First-principles data

1. Ga2NiFe [Fm-3m]: r2SCAN meta-GGA volume 12.2 Å³/atom
2. CrScI6 [R3]: r²SCAN+rVV10 volume 36.1 Å³/atom
3. CrClF2 [P42/mnm]: r²SCAN+U volume 14.2 Å³/atom
4. Ta4GaP4Te4 [F-43m]: GGA-PBE volume 26.3 Å³/atom
5. GaLa2Ge2 [Immm]: r2SCAN meta-GGA volume 24.8 Å³/atom
6. InK3As2 [Ibam]: r²SCAN+rVV10 volume 32.9 Å³/atom
7. AuLiF4 [P4/mcc]: r2SCAN meta-GGA volume 15.7 Å³/atom; vs observed: AuLiF4 (C2/c): volume = 12.22 Å³/atom (diffraction)
8. Ni3Li2F8 [P63mc]: r²SCAN+U volume 10.8 Å³/atom
9. Mo2Cs3Br9 [R3m]: r²SCAN+U+rVV10 volume 33.5 Å³/atom; vs observed: Mo2Cs3Br9 (P63/mmc): volume = 33.06 Å³/atom (diffraction)
10. Mo2VTiO6 [R3]: r²SCAN+U+rVV10 volume 11.1 Å³/atom
11. V2Cd3O8 [C2/m]: r2SCAN meta-GGA volume 13.0 Å³/atom
12. MnPtZn [P63/mmc]: r2SCAN meta-GGA volume 14.8 Å³/atom
13. Cu2FeTiS4 [P-4m2]: r2SCAN meta-GGA volume 18.7 Å³/atom
14. cristobalite-type AlPO4 [I-4]: GGA-PBE volume 16.1 Å³/atom; vs observed: AlPO4 (P3221): volume = 12.88 Å³/atom (298 K, diffraction)
15. FePdCl6 [C2]: r²SCAN+U+rVV10 volume 27.9 Å³/atom
16. TlTaWO6 [Ima2]: r2SCAN meta-GGA volume 15.7 Å³/atom
17. RuMnNaBr6 [P312]: r²SCAN+U+rVV10 volume 27.1 Å³/atom
18. RbZnBr3 [Pm-3m]: r²SCAN+rVV10 volume 28.3 Å³/atom
19. Bi2MgSr [I4/mmm]: r²SCAN+rVV10 volume 31.5 Å³/atom
20. Mn3Co3B2C [P-62m]: r2SCAN meta-GGA volume 9.2 Å³/atom
21. CdTlF3 [R3m]: r2SCAN meta-GGA volume 17.2 Å³/atom
22. NbSe2Br2 [P-1]: r²SCAN+D4 volume 26.6 Å³/atom; vs observed: volume = 26.08 Å³/atom (diffraction)
23. WO3 [P21/m]: r²SCAN+D4 volume 12.5 Å³/atom; vs observed: WO3 (P21/c): volume = 13.24 Å³/atom (diffraction)
24. FeKO [I4/mmm]: r2SCAN meta-GGA volume 20.7 Å³/atom